Calculations on GeSi3 (P-4m2, No. 115) (under biaxial strain of -1.5% in the (001) plane) with r2SCAN (remark: without LO-TO splitting) yield a highest zone-center phonon frequency of 505 cm⁻¹. As measured, Si0.75Ge0.25 (diamond-type random alloy, Fd-3m) has a highest zone-centre phonon of 502 cm⁻¹ (film, 300 K, Raman scattering).
Calculations on InGaAl2P2Sb2 (P2) (+1.2% biaxial strain in the (001) plane) with HSE06 yield a lowest optical phonon at the zone centre (negative if imaginary) of 63.21 cm⁻¹.
Calculations on CuIn3P2Se2 (P-4m2, No. 115) with LDA yield a volume of 24 Å³ per atom.
With PBEsol, we obtain for KLiPdF6 (P312) a formation energy of -2.1 eV per atom.
With rev-vdW-DF2, we obtain for InAl5N4P2 (R3) a hole mass (harmonic mean over directions) of 0.762 m_e.
Calculations on Lu2Sn (P63/mmc, No. 194) with SevenNet-0 (machine-learned potential) yield a volume of 26 Å³ per atom.
With r2SCAN, we obtain for Cd4S3Te2Zn (R3m, No. 160) a volume of 28 Å³ per atom.
With PBEsol, we obtain for CdMgS2 (P3m1, No. 156) (under uniaxial strain of -3% in the [1-100] direction) a lowest optical phonon at the zone centre (negative if imaginary) of 57.48 cm⁻¹.
With rMS-RPBEl, we obtain for TaAuNi2 (I4/mmm) (on the lattice of TaRhNi2) a net magnetic moment of 0.0 μB per atom.
Calculations on Ga3InSb4 (I-42m, No. 121) with PET-OMAD-S+D3(BJ) (machine-learned potential) yield an elastic Debye temperature of 221.4 K.
Calculations on LiAgAl2Te4 (I-4) with mBJ yield a mean electron effective mass of 0.25 electron masses.
With r2SCAN, we obtain for Nb3Pd (Pm-3n, No. 223) (in the V3Pd lattice) a lowest optical phonon at the zone centre (negative if imaginary) of 100.8 cm⁻¹.
Calculations on Ca3Ga2Pb6Sr (R3m, No. 160) with PBEsol yield a lowest optical phonon at the zone centre (negative if imaginary) of -27.48 cm⁻¹.
Calculations on MnV2 (I4/mmm, No. 139) (under biaxial strain of -1% in the (110) plane) with PET-OMat-S (machine-learned potential) yield a lowest optical phonon at the zone centre (negative if imaginary) of 223.3 cm⁻¹.
Calculations on wurtzite zinc telluride (P63mc, No. 186) (under biaxial strain of +1.2% in the (0001) plane) with Stillinger-Weber (force field) yield an energy relative to the unstrained cell of 2.271 meV/atom and a mean in-plane stress, positive in tension of 1.074 GPa.
Calculations on HgMgTe4Zn2 (P3m1, No. 156) (under biaxial strain of -2% in the (0001) plane) with r2SCAN (remark: without LO-TO splitting) yield a highest zone-center phonon frequency of 283 cm⁻¹.
Calculations on Cl3GeNa (R3c, No. 161) with GAM yield an elastic constant C13 of 6.04 GPa, an elastic constant C33 of 11.85 GPa, an elastic constant C44 of 4.95 GPa, a Poisson's ratio (Hill average) of 0.307, a longitudinal speed of sound in a polycrystal of 2.546 km/s and a transverse speed of sound in a polycrystal of 1.344 km/s.
Calculations on MgCd4O5 (I-4) with r2SCAN (remark: without LO-TO splitting) yield a highest zone-center phonon frequency of 518 cm⁻¹.
With MACE-MPA-0 (machine-learned potential), we obtain for CHfInSc2 (P4/mmm, No. 123) (under uniaxial strain of +1% in the [110] direction) a lowest optical phonon at the zone centre (negative if imaginary) of 81.15 cm⁻¹.
Calculations on KLiO (P4/nmm, No. 129) with PBEsol yield a lowest optical phonon at the zone centre (negative if imaginary) of 128.3 cm⁻¹, a mean lattice thermal conductivity at 300 K of 3.683 W/(m K), a lattice thermal conductivity across the c axis at 300 K of 4.505 W/(m K), a lattice thermal conductivity along the c axis at 300 K of 2.040 W/(m K), a mean lattice thermal conductivity at 300 K with a single isotope of each element of 3.710 W/(m K) and a mean electronic relative permittivity of 3.219.
Calculations on GeSi7 (P3m1, No. 156) with HSE06 yield a theoretical smallest direct gap of 1.500 eV.
Calculations on AlB2N3 (Cm) (+1% biaxial strain in the (001) plane) with r2SCAN+rVV10 yield a lattice constant a of 5.786 Å, a lattice constant b of 2.655 Å, a lattice constant c of 6.988 Å, a density of 2.872 g/cm³, a mean distance to the nearest neighbour of 1.537 Å and a shortest distance from B to its first shell of neighbours of 1.474 Å.
Calculations on BaNi2O7Ti2 (I4/mmm, No. 139) with r2SCAN+rVV10 (remark: not the ground state) yield a formation energy of -2.7 eV per atom.
Calculations on Pb3TeO4I2 (Amm2) with LDA (remark: doubtful: it includes the strain energy of another functional's geometry) yield a formation energy of -1.4 eV per atom.
With PBEsol, we obtain for ZnInAsSe (R3m) a bulk modulus of 58 GPa.
With HSE06, we obtain for CuIrRhSi (F-43m, No. 216) a volume of 13 Å³ per atom.
Calculations on Hf2Zr3Rh (R-3m) (on the lattice of Hf2Ti3Rh) with r2SCAN yield a resistivity from phonons at 300 K (in the basal plane) of 77.19 μΩ cm, a resistivity from phonons at 300 K (along c) of 53.19 μΩ cm, an electron-phonon coupling constant λ of 0.750 and an electrons' mean free path at 300 K of 2.344 nm.
With PBEsol, we obtain for Cu2Ga2SeTe3 (C2) (-1.2% biaxial strain in the (001) plane) a lowest optical phonon at the zone centre (negative if imaginary) of 55.58 cm⁻¹.
With CAM-B3LYP, we obtain for BiCl6K2Li (R3, No. 146) a theoretical band gap of 7.6 eV.
Calculations on AgAu2Zn (C2/m, No. 12) with LDA yield a density of states within about 0.2 eV of the Fermi level of 0.279 states/eV per atom and a mean Fermi velocity of 10.57 10⁵ m/s.
With r2SCAN, we obtain for GaHf2Zn3 (Pmm2, No. 25) a density of states within about 0.2 eV of the Fermi level of 0.406 states/eV per atom, a Drude plasma energy (mean over directions) of 4.006 eV and a resistivity times mean free path, ρλ (mean over directions) of 16.17 10⁻¹⁶ Ω m².
Calculations on Pd2PtV (P4/mmm, No. 123) with r2SCAN yield a density of states within about 0.2 eV of the Fermi level of 0.866 states/eV per atom, a mean Fermi velocity of 2.882 10⁵ m/s, a spin polarisation near the Fermi level of 66.80 % and a largest spin moment on one atom of 1.708 μB.